Calculations on Mg4PdCu (space group I422, no. 97) with DFT-r2SCAN yield a lowest optical-branch frequency at the BZ center (negative for an imaginary mode) of 122.0 1/cm.

Calculations on orthorhombic NiGe (space group Pnma, no. 62) with DFT-PBEsol yield a mean atomic volume of 13.1 Å³/atom. In experiments on it, the volume is 13.40 Å³/atom (diffraction).